First-principles data

| compound | symmetry | system | theory | remark | mean atomic volume [Å³/atom] | experiment |
|---|---|---|---|---|---|---|
| SrLaScO4 | I4mm | - | DFT (PBE) | - | 14.9 | - |
| Ge$_{3}$Si$_{5}$ | Amm2, no. 38 | - | GFN1-xTB (tight binding) | - | 22.8 | - |
| CuH$_{2}$KO$_{2}$ | C2, no. 5 | - | DFT (PBEsol) | - | 13.9 | - |
| SnGePb | Imm2 | - | DFT (r2SCAN) | - | 33.0 | - |
| TaReS2Te2 | Imm2, orthorhombic | under biaxial strain of +3% in the (010) plane | SevenNet-0 (machine-learned potential) | doubtful: it relaxed to a cell whose proportions differ from the given one's by over 8% | 24.1 | - |
| sodalite-type Al$_{6}$Cd$_{4}$O$_{12}$S | - | - | AM05 | - | 15.3 | - |
| CdS$_{2}$Zn | P3m1, no. 156 | - | PET-OMAD-S (machine-learned potential) | - | 21.9 | - |
| O$_{8}$ScTa$_{2}$Y | P2, no. 3 | -0.8% biaxial strain in the (001) plane | AM05 | - | 11.9 | - |
| B2 AgLi | - | - | r2SCAN+D4 | - | 15.3 | volume 15.90 Å³/atom (diffraction) |
| MnOsVZr | F$\bar{4}$3m, no. 216 | - | DFT (PBE) | - | 14.9 | - |
| BaCl$_{2}$ | Pnma, no. 62 | -3.6% biaxial strain in the (001) plane | DFT (PBEsol) | - | 27.1 | unstrained BaCl2 (Pnma): volume 29.24 Å³/atom (diffraction) |
| GaMnNi$_{2}$ | Fm$\bar{3}$m, no. 225 | +1.5% uniaxial strain along [111] | DFT (PBEsol) | - | 11.8 | - |
| Al$_{5}$AsP$_{4}$ | Cm, no. 8 | - | DFT (PBEsol) | - | 20.9 | - |
| B2 RhAl | Pm-3m | at 10 GPa | DFT-LDA | - | 12.3 | - |
| Sr2HfNbO6 | P4/mmm, No. 123 | - | SevenNet-l3i5 (machine-learned potential) | - | 14.0 | - |
| C$_{2}$TaTi | P$\bar{6}$m2, no. 187 | at 3 GPa | DFT (PBEsol) | - | 10.4 | - |
| Mo$_{2}$S$_{5}$Se$_{3}$W$_{2}$ | Cm, no. 8 | - | PET-MAD-S 1.6+D3(BJ) (machine-learned potential) | - | 19.0 | - |
| CTi | P6$_{3}$/mmc, no. 194 | -1% biaxial strain in the (10-10) plane | DFT (PBEsol) | - | 11.7 | unstrained CTi (Fm-3m): volume 10.13 Å³/atom (diffraction) |
| α-N$_{4}$Si$_{3}$ | P31c, no. 159 | +1% biaxial strain in the (0001) plane | DFT (PBEsol) | - | 10.8 | unstrained N4Si3 (P31c): volume 10.49 Å³/atom (diffraction) |
| Cd$_{5}$MgSe$_{6}$ | P3m1, no. 156 | - | revPBE | - | 30.8 | - |
| CSi | R$\bar{3}$m, no. 166 | - | vdW-DF-C09 | - | 11.0 | CSi (R3m): volume 10.33 Å³/atom (diffraction) |
| GeSi$_{14}$Sn | Amm2, no. 38 | - | DFT (PBE) | - | 21.4 | - |
| MnFeTi4O8 | F-43m | +1% biaxial strain in the (001) plane | DFT (PBEsol) | - | 10.8 | - |
| As$_{4}$Co$_{2}$MoV | P$\bar{6}$m2, no. 187 | - | DFT-LDA | - | 14.1 | - |